Calculated properties

hexagonal diamond silicon, under uniaxial strain of -1% in the [0001] direction by modified Tersoff (force field) -> average volume per atom 19.9 Å³ per atom [measured: unstrained Si (Fd-3m): volume 20.02 Å³/atom (300 K, diffraction)]
CoPtGeSi (space group Pmc21) by PBEsol -> average volume per atom 13.8 Å³ per atom